Simulation summary

MnAg2LiO3 (space group P42/mnm) was studied in PBE+U, where its largest atomic spin magnetic moment equals 3.830 Bohr magnetons.
AsSbSTe2 (space group R3m) was studied in PBE+D3(BJ), where its D_calc equals 6.172 g/cc, its average nearest-neighbor distance ⟨dNN⟩ equals 2.803 Å, its lattice parameter along the a axis equals 4.017 Å, its cell length c equals 27.95 Å and its mean As-site bond distance (CN = 3) equals 2.612 Å.
Experiment gives AgO (C2/c) a volume of 13.33 Å³/atom (diffraction). Within DFT-r2SCAN, AgO (space group P42/mmc) is found to have a volume of 15 Å³ per atom.
Experimentally, PtV3 (Pm-3n) has a volume of 13.89 Å³/atom (diffraction). Within PET-OMat-S (machine-learned potential), Cr3Si-type PtV3 is found to have a volume of 14 Å³ per atom.